First-principles data

Q: What does PBE+D3(BJ) give for W2S3Se (space group P-6m2) (P-6m2 order with 15% unlike pairs)?
A: The volume per atom is 18 Å3/atom.

Experiment gives AsFe (Pnma) a volume of 13.82 Å³/atom (diffraction).
Task: estimate the PBE result for MnP-type AsFe.
Answer: volume per atom 14 Å3/atom

Q: What does PET-OMat-S (machine-learned potential) give for Ca$_{2}$O$_{6}$PtV (space group #12)?
A: The volume per atom is 11 Å3/atom.

Task: estimate the PBE result for CoF$_{4}$KNa (space group #42).
Answer: volume per atom 15 Å3/atom

Task: estimate the SevenNet-0+D3(BJ) (machine-learned potential) result for ordered In$_{0.25}$Ga$_{0.75}$As (space group #6).
Answer: volume per atom 24 Å3/atom

Task: estimate the PBE result for Ge$_{9}$Pb (space group #44).
Answer: volume per atom 26 Å3/atom

Task: estimate the PBEsol result for Ge$_{2}$NaZn$_{2}$ (space group #139) (pressure: 0.5 GPa).
Answer: volume per atom 19 Å3/atom

Task: estimate the PET-MAD-S 1.6 (machine-learned potential) result for Al$_{2}$As$_{6}$GaIn$_{5}$Sb$_{2}$ (space group #6).
Answer: volume per atom 28 Å3/atom

Task: estimate the SevenNet-0 (machine-learned potential) result for ordered W$_{0.5}$Mo$_{0.5}$C (space group #25) (uniaxially strained by -0.8% along [010]).
Answer: volume per atom 11 Å3/atom

When Sb (Pm-3m) is measured, the volume is 31.55 Å³/atom (diffraction).
Q: What does PBEsol give for simple cubic Sb?
A: The volume per atom is 29 Å3/atom.

Q: What does MACE-MPA-0 (machine-learned potential) give for AgAlO$_{6}$Sn$_{2}$ (space group #123)?
A: The volume per atom is 13 Å3/atom.

Task: estimate the MACE-MPA-0 (machine-learned potential) result for SnAsGe2 (space group Pmm2).
Answer: volume per atom 22 Å3/atom

Task: estimate the SevenNet-l3i5 (machine-learned potential) result for MgPb4Se3Te2 (space group Cm).
Answer: volume per atom 31 Å3/atom

Task: estimate the SevenNet-l3i5 (machine-learned potential) result for ordered SnS$_{1.5}$Te$_{0.5}$ (space group #166).
Answer: volume per atom 27 Å3/atom

In experiments on unstrained GaCl2 (Pnna), the volume is 27.92 Å³/atom (diffraction).
Task: estimate the PBEsol result for GaCl2 (space group Pnna) (+3% biaxial strain in the (001) plane).
Answer: volume per atom 28 Å3/atom

Measurements on B4Fe (Pnnm) at ambient pressure find a volume of 7.28 Å³/atom (diffraction).
Task: estimate the PET-OMAD-S (machine-learned potential) result for orthorhombic B$_{4}$Fe (pressure: 10 GPa).
Answer: volume per atom 7 Å3/atom

Q: What does PBE give for HfPd$_{5}$ (space group #216)?
A: The volume per atom is 16 Å3/atom.

Task: estimate the PBE result for Hf$_{2}$N$_{4}$NbZr (space group #65).
Answer: volume per atom 12 Å3/atom

Q: What does GFN1-xTB (tight binding) give for Co$_{3}$Ni$_{2}$Si$_{10}$ (space group #166)?
A: The volume per atom is 14 Å3/atom.

Task: estimate the PBE+D3(BJ) result for AuGaSeTe (space group P-6m2).
Answer: volume per atom 28 Å3/atom

Measurements on Al2O3 (R-3c) find a volume of 8.47 Å³/atom (300 K, diffraction).
Q: What does CHGNet 0.3.0 (machine-learned potential) give for Al2O3 (space group R-3)?
A: The volume per atom is 9 Å3/atom.

Experimentally, GaLaO3 (R-3c) has a volume of 11.91 Å³/atom (diffraction).
Task: estimate the PBEsol result for rhombohedral perovskite GaLaO$_{3}$.
Answer: volume per atom 12 Å3/atom

Q: What does PBE give for DyEr$_{7}$FeTl$_{3}$ (space group #186)?
A: The volume per atom is 27 Å3/atom.

As measured, MnNi (P4/mmm) has a volume of 11.89 Å³/atom (diffraction).
Task: estimate the PBE result for CuAu-I-type MnNi.
Answer: volume per atom 12 Å3/atom